First-principles data

BaS3 (Aea2); PET-MAD-S 1.6 (machine-learned potential); mean atomic volume: 28.7 A^3/atom; vs experimental value: BaS3 (P21212): volume 24.16 Å³/atom (diffraction)
Ir4Co3Ni3 (Pmmn), 2/2 superlattice; DFT-PBEsol; mean atomic volume: 11.9 A^3/atom
La2FeRuAl6 (P4/mmm), 1/1 superlattice; DFT-PBEsol; mean atomic volume: 19.7 A^3/atom
Nb3Te (Pm-3n); DFT-r2SCAN; mean atomic volume: 18.3 A^3/atom
YS2 (Immm); DFT-PBEsol; mean atomic volume: 21.7 A^3/atom
Sr2SiGeO6 (P4/mmm), 1/1 superlattice; DFT-PBEsol; mean atomic volume: 10.4 A^3/atom
SrPb2 (P-3m1); HSE12s; mean atomic volume: 35.1 A^3/atom
Y10BC (P2_1/m), 2/2 superlattice; DFT-PBEsol; mean atomic volume: 27.2 A^3/atom
MnAl2Ge (P6_3/mmc); DFT-r2SCAN; mean atomic volume: 14.3 A^3/atom
V2Ru3Ir3 (R-3m), 1 + 1 superlattice; DFT-HSE06; mean atomic volume: 13.4 A^3/atom
SrMg2As2 (I4/mmm); DFT-r2SCAN; mean atomic volume: 24.4 A^3/atom
TaIr (P4/mmm); DFT-r2SCAN; mean atomic volume: 15.9 A^3/atom; vs experimental value: TaIr (Pmma): volume 15.47 Å³/atom (diffraction)
Co3Ni3Pt2 (Pmmn), 2/2 superlattice; MACE-MPA-0 (machine-learned potential); mean atomic volume: 12.3 A^3/atom
HfPb2 (Cmcm); DFT-PBEsol; mean atomic volume: 24.4 A^3/atom
CdHgSeS (R3m), 1 + 1 superlattice; DFT-HSE06; mean atomic volume: 22.0 A^3/atom
WPt (Pmma); SevenNet-0 (machine-learned potential); mean atomic volume: 15.6 A^3/atom
VCoNiSi3 (R3m); DFT-PBEsol; mean atomic volume: 12.9 A^3/atom
MoWBC2 (Pmm2), 2 + 2 superlattice; DFT-PBEsol; mean atomic volume: 9.2 A^3/atom
Hf3Zr3Ge2N (P-31m), 2/2 superlattice; DFT-r2SCAN; mean atomic volume: 20.1 A^3/atom
B2AsP (P-4m2), 3 + 3 superlattice; DFT-r2SCAN; mean atomic volume: 12.6 A^3/atom
Co2HfGe2 (I4/mmm); MACE-MPA-0 (machine-learned potential); mean atomic volume: 14.6 A^3/atom
CuNiO2 (Pmmm), 1/1 superlattice; DFT-HSE06; mean atomic volume: 10.3 A^3/atom
ZnGaPO (Pmc21); DFT-PBEsol; mean atomic volume: 15.5 A^3/atom
SrAuP (I-4m2); DFT-PBEsol; mean atomic volume: 22.6 A^3/atom
SrGeO3 (Pm-3m); DFT-r2SCAN; mean atomic volume: 11.1 A^3/atom; vs experimental value: SrGeO3 (C2/c): volume 15.91 Å³/atom (293 K, diffraction)
LaYCd6 (P4/nmm), 2 + 2 superlattice; PET-OMAD-S (machine-learned potential); mean atomic volume: 23.3 A^3/atom
AgCuGa2Se2Te2 (C2); DFT-HSE06; mean atomic volume: 26.3 A^3/atom
SrMg2AsP (Cmmm), 1/1 superlattice; DFT-r2SCAN; mean atomic volume: 23.5 A^3/atom
Ga2AlInPAs3 (Pm), 1/1 superlattice; MACE-MPA-0 (machine-learned potential); mean atomic volume: 24.2 A^3/atom
AlB2-type titanium diboride; AM05; mean atomic volume: 8.4 A^3/atom; vs experimental value: volume 8.59 Å³/atom (diffraction)
Nb2Al3Pt3 (Pmmm), 1 + 1 superlattice; DFT-PBEsol; mean atomic volume: 15.4 A^3/atom
HfFeIr2Co2AlGa (Pm), 2/2 superlattice; DFT-HSE06; mean atomic volume: 14.0 A^3/atom